compound; space group; case; method; remark; result; experiment
tetragonal Au2AsPO8; P-4, #81; -; vdW-DF; -; cell volume per atom 13.9 A^3/atom; -
monoclinic ordered Bi2Te2.25S0.75; Pm, #6; -; MACE-MPA-0 (machine-learned potential); doubtful: it includes the strain energy of another functional's geometry; E_f -0.22 eV/atom; -
orthorhombic ordered In0.5Ga0.5P0.25As0.75; Fmm2, #42; neutral In vacancy (V_In), 32 atoms per supercell; DFT-HSE06; -; "theoretical widest band gap in the vicinity of the Fermi level 0.666 eV; theoretical energy gap between occupied and unoccupied states 0.000 eV"; -
monoclinic ordered Rb0.5K0.5GeH3; Pm, #6; -; DFT (LDA); -; cell volume per atom 15.4 A^3/atom; -
monoclinic Co3Ag2Cu3; Cm, #8; neutral Co vacancy (V_Co) (next to 2 Ag, 4 Co and 6 Cu), 24 atoms per supercell; HSE12; doubtful: the cells may be in different spin or electronic states, so their differences needn't come from the stated change; "spin polarisation near the Fermi level -14.57 %; total magnetic moment per cell 15.58 Bohr magnetons; maximum local spin moment 2.062 Bohr magnetons"; -
CeZnPO; R-3m; N substituting for O, 1 in 8; GAM; doubtful: it includes the strain energy of another functional's geometry; substitution energy E_sub 3.83 eV; -
La3PtSi3; P-1; neutral Kr interstitial, 28-atom cell; DFT-PBEsol; -; mean density of states in a window of roughly ±0.4 eV centred on E_F 0.629 states/eV per atom; -
hexagonal Ag2V3S6Te(10-10) slab; P-62m, #189; 4.7 Å thick film; SG4; -; WF 4.84 eV; -
trigonal InGa2P2As; P3m1, #156; Si on the As site (Si_As) (site 2 of 2), 1-in-6 replacement; DFT-r2SCAN; -; "lattice parameter a 4.005 Å; unit-cell parameter c 19.72 Å; average bond length at the dopant site (4 nearest neighbors) 2.439 Å; lattice volume change on a per-atom basis -0.258 %"; -
tetragonal RbAuC2(110) slab; P4/mmm, #123; 12.6 Å thick film; DFT (LDA); -; electron affinity χ 2.70 eV; -
hexagonal MgIrP; P-62m, #189; -; optPBE-vdW; -; mean density of states in a window of roughly ±0.4 eV centred on E_F 0.289 states/eV per atom; -
hexagonal VNiGa(10-10) slab; P6_3/mmc, #194; 10.7 Å thick film; DFT-r2SCAN; -; WF 5.12 eV; -
tetragonal Pb3O4; P4_2/mbc, #135; In on the Pb site (In_Pb) (6-fold site), 1-in-12 replacement; DFT (LDA); -; "theoretical widest band gap in the vicinity of the Fermi level 1.168 eV; theoretical energy gap between occupied and unoccupied states 0.000 eV"; undoped Pb3O4 (red lead, P42/mbc): band gap 2.14 eV
tetragonal ordered Mg0.375Cd0.375Zn0.25Se; P-4, #81; neutral Se vacancy (V_Se) (next to 2 Cd, 1 Mg and 1 Zn), 32-atom simulation cell, with respect to the elemental phases; DFT-PBEsol; -; ΔE_f 2.74 eV; -
orthorhombic Ga; Cmcm, #63; -; DFT-PBEsol; -; cell volume per atom 18.2 A^3/atom; volume 18.68 Å³/atom (257 K, diffraction)
rhombohedral HfZr2S6; R-3, #148; 2D sheet, 2-layer slab; HSE06+D3; -; theoretical direct band gap 2.450 eV; -
orthorhombic CoSn4; Ccce, #68; -; PET-OMat-S (machine-learned potential); -; E_f -0.05 eV/atom; -
K2NiF4-type Sr2VO4; -; Gd on the vanadium site (Gd_V), 1-in-5 replacement; DFT-r2SCAN; -; "mean density of states in a window of roughly ±0.4 eV centred on E_F 0.184 states/eV per atom; spin polarisation near the Fermi level 94.76 %; total magnetic moment per cell 10 Bohr magnetons; maximum local spin moment 6.843 Bohr magnetons"; -
Hf2Se3Te; P2/m; neutral Li interstitial, 24-atom cell, from the pure elements; DFT (LDA); doubtful: it includes the strain energy of another functional's geometry; ΔE_f -1.73 eV; -
Mg7InCu2Ga2; I212121; far pair; PET-OMat-S (machine-learned potential); doubtful: the cell, or its vacuum, may be too small for this result; energy change ΔE on forming the pair from isolated defects 0.007 eV; -
hexagonal MgZnIn; P-6m2, #187; -; DFT-r2SCAN; -; E_f -0.03 eV/atom; -
tetragonal Sr2NbO4; I4/mmm, #139; Zr on the Nb site (Zr_Nb), 1-in-5 replacement; WC; -; mean density of states in a window of roughly ±0.4 eV centred on E_F 0.300 states/eV per atom; -
YAgAl4Ge2; R-3m; (11-20) surface, 4.2 Å film; DFT-PBEsol; -; WF 4.25 eV; -
tetragonal NdRh2Ge2; I4/mmm, #139; -; DFT-HSE06; -; "mean density of states in a window of roughly ±0.2 eV centred on E_F 0.974 states/eV per atom; spin polarisation near the Fermi level 70.04 %; maximum local spin moment 3.491 Bohr magnetons"; ordered moment 3.02 μB (for Nd)
hexagonal TaNb3Cr3; P6mm, #183; -; DFT-HSE06; -; cell volume per atom 15.2 A^3/atom; -
monoclinic ordered HfSSe0.6Te0.4; Cm, #8; 2D sheet, 2-layer slab; r2SCAN+D3(BJ); -; theoretical direct band gap 0.421 eV; -
cubic Y2IrNi(110) slab; Fm-3m, #225; 9.5 Å thick film; BLYP; doubtful: it includes the strain energy of another functional's geometry; surface energy γ 1.03 J/m²; -
Na2AgPO4; I-42m; (100) surface, 7.2 Å film; DFT-r2SCAN; -; electron affinity χ 3.95 eV; -
Mn4GaAl5; C2/m; (010) surface, 7.9 Å film; DFT-PBEsol; -; net magnetization 1.00 μB per atom; -
In2Te5(II); C2/c, #15; 2D sheet, 1 layer thick; HSE06+D3(BJ); -; electron affinity χ 3.82 eV; -
tetragonal MgSc5Ir4(101) slab; P4/mmm, #123; 12.3 Å thick film; DFT-PBEsol; -; mean density of states in a window of roughly ±0.2 eV centred on E_F 0.582 states/eV per atom; -
monoclinic ordered Sn0.125Ge0.75Si0.125; Cm, #8; Mn on the Si site (Mn_Si), 1-in-4 replacement; DFT-PBEsol; -; "lattice parameter a 15.31 Å; unit-cell parameter b 4.016 Å; unit-cell parameter c 7.005 Å; average bond length at the dopant site (4 nearest neighbors) 2.511 Å; lattice volume change on a per-atom basis -1.317 %"; -